{"compound": "LaAgPb2", "space_group": "P4/nmm", "method": "r²SCAN", "remark": "doubtful: it includes the strain energy of another functional's geometry", "enthalpy of formation [eV atom⁻¹]": -0.44}
{"compound": "AlIn₂AsSb₂", "space_group": "I-4m2, No. 119", "method": "GGA-PBEsol", "enthalpy of formation [eV atom⁻¹]": -0.11}
{"compound": "copper barium arsenide CuBaAs", "space_group": "P-6m2, No. 187", "method": "SevenNet-0 (machine-learned potential)", "enthalpy of formation [eV atom⁻¹]": -0.78}
{"compound": "V₂TiCN₂", "space_group": "P-6m2, No. 187", "method": "r²SCAN", "remark": "doubtful", "enthalpy of formation [eV atom⁻¹]": -1.06}
{"compound": "hexagonal SnTi₃", "method": "PET-OMat-S (machine-learned potential)", "enthalpy of formation [eV atom⁻¹]": -0.31}
{"compound": "intermetallic CaPd₅", "space_group": "P6/mmm, No. 191", "method": "PW91", "enthalpy of formation [eV atom⁻¹]": -0.40}
{"compound": "MgZn2SSe2", "space_group": "I-4m2", "method": "GGA-PBEsol", "enthalpy of formation [eV atom⁻¹]": -0.87}
{"compound": "intermetallic ZnCu", "space_group": "Pmma, No. 51", "measured": "ZnCu (Pm-3m): formation enthalpy = -23.9 kJ/mol", "method": "SevenNet-0 (machine-learned potential)", "enthalpy of formation [eV atom⁻¹]": -0.09}
{"compound": "HfZrN2", "space_group": "P-6m2", "method": "GGA-PBE", "enthalpy of formation [eV atom⁻¹]": -1.68}
{"compound": "tantalum titanium molybdenum phosphide TaTiMoP₃", "space_group": "P3m1, No. 156", "method": "PET-OMat-S (machine-learned potential)", "enthalpy of formation [eV atom⁻¹]": -0.88}
{"compound": "palladium copper tin antimonide PdCuSnSb", "space_group": "P3m1, No. 156", "method": "GGA-PBEsol", "enthalpy of formation [eV atom⁻¹]": -0.28}
{"compound": "Tl2Bi2TeSe3", "space_group": "Cm", "method": "GGA-PBEsol", "enthalpy of formation [eV atom⁻¹]": -0.38}
{"compound": "MoPd3", "space_group": "I4/mmm", "method": "r²SCAN", "enthalpy of formation [eV atom⁻¹]": -0.04}
{"compound": "intermetallic TaRhCo₂", "space_group": "P4/mmm, No. 123", "method": "GGA-PBE", "enthalpy of formation [eV atom⁻¹]": -0.34}
{"compound": "zirconium scandium nitride Zr₃ScN₄", "space_group": "Pm-3m, No. 221", "method": "GGA-PBE", "enthalpy of formation [eV atom⁻¹]": -1.83}
{"compound": "Ti2CS", "space_group": "P63/mmc", "method": "r²SCAN", "enthalpy of formation [eV atom⁻¹]": -1.47}
{"compound": "intermetallic CaAuBi", "space_group": "F-43m, No. 216", "method": "GGA-PBEsol", "enthalpy of formation [eV atom⁻¹]": -0.74}
{"compound": "RbICl₂", "space_group": "R-3m, No. 166", "measured": "RbICl2 (Pnma): formation enthalpy = -491.3 kJ/mol (powder, reaction calorimetry with aqueous silver nitrate)", "method": "GGA-PBEsol", "enthalpy of formation [eV atom⁻¹]": -1.20}
{"compound": "intermetallic Au₂PdSn", "space_group": "P-6m2, No. 187", "method": "r²SCAN", "enthalpy of formation [eV atom⁻¹]": -0.01}
{"compound": "scandium copper sulfide ScCuS₂", "space_group": "P3m1, No. 156", "method": "GGA-PBE", "enthalpy of formation [eV atom⁻¹]": -1.36}
{"compound": "W3Mo", "space_group": "Pm-3m", "method": "GGA-PBE", "enthalpy of formation [eV atom⁻¹]": 0.47}
{"compound": "fluorite-type Ga₂Au", "method": "r²SCAN", "enthalpy of formation [eV atom⁻¹]": -0.23}
{"compound": "L12 Pd₃La", "method": "PET-OMAD-S (machine-learned potential)", "enthalpy of formation [eV atom⁻¹]": -0.68}
{"compound": "lanthanum ruthenium silicide LaRuSi₃", "space_group": "I4mm, No. 107", "method": "revPBE", "remark": "doubtful: it includes the strain energy of another functional's geometry", "enthalpy of formation [eV atom⁻¹]": -0.68}
{"compound": "barium gallium tin hydride BaGaSnH", "space_group": "P3m1, No. 156", "method": "MACE-MPA-0 (machine-learned potential)", "enthalpy of formation [eV atom⁻¹]": -0.54}
{"compound": "scandium cadmium germanide ScCdGe", "space_group": "P6₃mc, No. 186", "method": "SevenNet-l3i5 (machine-learned potential)", "enthalpy of formation [eV atom⁻¹]": -0.38}
{"compound": "zinc-blende ZnS", "space_group": "F-43m, No. 216", "measured": "formation enthalpy = -205.2 kJ/mol (cubic, 298 K)", "method": "GGA-PBEsol", "enthalpy of formation [eV atom⁻¹]": -0.82}
{"compound": "YScAlN3", "space_group": "P3m1", "method": "PET-MAD-S 1.6 (machine-learned potential)", "enthalpy of formation [eV atom⁻¹]": -1.74}
{"compound": "intermetallic AuAgIn", "space_group": "F-43m, No. 216", "method": "GGA-PBEsol", "enthalpy of formation [eV atom⁻¹]": -0.06}
{"compound": "rock-salt ZrC", "space_group": "Fm-3m, No. 225", "measured": "formation enthalpy = -184.6 kJ/mol (cubic, NaCl-type)", "method": "GGA-PBEsol", "enthalpy of formation [eV atom⁻¹]": -0.94}
{"compound": "niobium titanium carbide NbTi₂C₃", "space_group": "P-3m1, No. 164", "method": "SevenNet-0 (machine-learned potential)", "enthalpy of formation [eV atom⁻¹]": -0.81}
{"compound": "Zr₃CN", "space_group": "R3m, No. 160", "method": "GGA-PBEsol", "enthalpy of formation [eV atom⁻¹]": -1.20}